Calculated properties

Formula, Symmetry, System, observed, Theory, Remark, Result
HfWN, P4/nmm, -, -, DFT-HSE06, -, "near-Fermi-level density of states (DOS, window half-width ≈ 0.2 eV) 0.355 states/eV per atom; Hill-averaged shear modulus G_H 162.5 GPa; E_Hill 410.5 GPa; C11 522.3 GPa; C12 165.9 GPa; C13 183.1 GPa"
PbTi2SnO6, "Fm-3m, no. 225", -, -, SevenNet-l3i5 (machine-learned potential), -, ΔH_f -2.23 eV atom⁻¹
Fe4PtMn3, C2/m, -, -, PBEsol+DMFT, -, calculated electronic band gap 0.00 eV
Ag2BiSbO4, "C2, no. 5", -, -, DFT (LDA), doubtful: it relaxed to a cell whose proportions differ from the given one's by over 8%, effective mass of electrons 0.61 m_e
ScPd2Ga, "Cmcm, no. 63", -, -, DFT-r2SCAN, -, "near-Fermi-level density of states (DOS, window half-width ≈ 0.2 eV) 0.446 states/eV per atom"
Na2AgTl3S6, "C2/m, no. 12", +2.25% biaxial strain in the (001) plane, -, DFT-r2SCAN, -, ΔE vs. the undeformed cell 6.768 meV per atom; average in-plane stress (tensile positive) 2.145 GPa
AuAlGeSe4, I-4, -, -, mBEEF, -, mean atomic volume 25.3 Å³/atom
FeSbO4, I41md, +1.2% biaxial strain in the (001) plane, -, DFT-HSE06, -, mean atomic volume 11.2 Å³/atom
tetragonal CHN, -, at 2 GPa, -, rVV10, -, lowest optical-branch frequency at the BZ center (negative for an imaginary mode) 264.7 cm-1
BiTe, Fm-3m, +1.5% biaxial strain in the (001) plane, unstrained BiTe (Fm-3m): volume 33.85 Å³/atom (diffraction), GFN1-xTB (tight binding), -, mean atomic volume 31.3 Å³/atom
Ga3Al2N4P, "R3m, no. 160", -, -, MS-B86bl, -, "near-Fermi-level density of states (DOS, window half-width ≈ 0.2 eV) 0.061 states/eV per atom"
CH8N4O4Se, "P-1, no. 2", on the lattice of CH8N4O4S, -, rVV10, doubtful, hole conductivity effective mass (directional harmonic mean) 4.493 m_e
YLuAu6, "Pmm2, no. 25", -0.75% uniaxial strain along [001], -, DFT-r2SCAN, -, mean atomic volume 19.4 Å³/atom
MoPt3, "Pm-3m, no. 221", -, -, DFT-PBEsol, -, elastic Debye temperature θ_D 328.9 K
MnCo2Pd9, "P4/mmm, no. 123", -, -, DFT-HSE06, -, "near-Fermi-level density of states (DOS, window half-width ≈ 0.4 eV) 0.487 states/eV per atom; near-E_F spin polarization -53.66 %; largest atomic spin magnetic moment 4.448 Bohr magnetons"
MoPt3Co2, "P-6m2, no. 187", -, -, PET-OMat-S (machine-learned potential), -, ΔH_f -0.06 eV atom⁻¹
Cs2ScI5, "P4/mmm, no. 123", -, -, MS-PBEl, -, effective mass of electrons 3.07 m_e
MgGa2SiAs4, C2, -, -, SG4, -, mean atomic volume 22.9 Å³/atom
Li2Ba2AsBi, "P-6m2, no. 187", -, -, DFT (LDA), doubtful, effective mass of electrons 0.14 m_e
Co2PtSiGe, "Amm2, no. 38", at 4 GPa, -, DFT-r2SCAN, -, calculated electronic band gap 0.00 eV
Cu4InSn2Sb, Pmm2, -, -, DFT-PBEsol, -, mass per unit volume 8.505 g/cm3; mean nearest-neighbour (NN) spacing 2.575 angstrom; a-axis lattice constant 3.733 angstrom; unit cell dimension b 4.027 angstrom; unit-cell edge length c 9.457 angstrom; ⟨d⟩ from the Cu site to its 9 NNs 2.716 angstrom
PdPtNi2Ge2, "P4mm, no. 99", -, -, DFT-PBEsol, -, ΔH_f -0.47 eV atom⁻¹
RuAlCo, "Pmm2, no. 25", -, -, PET-OMat-S (machine-learned potential), not the ground state; without LO-TO splitting, ω_max(Γ) 373 cm-1
Co3Ga, Pm-3m, -, -, OFR2, -, "near-Fermi-level density of states (DOS, window half-width ≈ 0.2 eV) 0.954 states/eV per atom; mean Fermi speed 2.186 10⁵ m/s; near-E_F spin polarization -80.73 %; largest atomic spin magnetic moment 1.401 Bohr magnetons"
Zr6CSb, "R-3, no. 148", -, -, HISS, -, mean atomic volume 20.8 Å³/atom
PdGaBr6, P-1, -, -, PET-MAD-S 1.6 (machine-learned potential), doubtful, K_0 31 GPa
Rh2Pd2SbAs, "P4mm, no. 99", -, -, MS-B86bl, doubtful: it includes the strain energy of another functional's geometry, ΔH_f -0.48 eV atom⁻¹
CdO, Fm-3m, +2% biaxial strain in the (001) plane, unstrained CdO (Fm-3m): volume 12.95 Å³/atom (diffraction), PET-OMat-S (machine-learned potential), -, mean atomic volume 13.9 Å³/atom
zinc-blende CdSe, "F-43m, no. 216", +0.8% biaxial strain in the (110) plane, unstrained CdSe (P63mc): hole mass 0.6 m_e (density-of-states), mBEEF, -, hole conductivity effective mass (directional harmonic mean) 0.288 m_e; ΔE vs. the undeformed cell 0.608 meV per atom; average in-plane stress (tensile positive) 0.673 GPa
PdAuSn, "F-43m, no. 216", -, -, DFT-PBEsol, -, mean atomic volume 20.5 Å³/atom
Pd9Ni2Se, "P4/mmm, no. 123", -, -, MACE-MPA-0 (machine-learned potential), -, ΔH_f 0.02 eV atom⁻¹
Sc6IrCo5, Cmmm, +4.5% uniaxial strain along [001], -, DFT-PBEsol, -, mean atomic volume 15.0 Å³/atom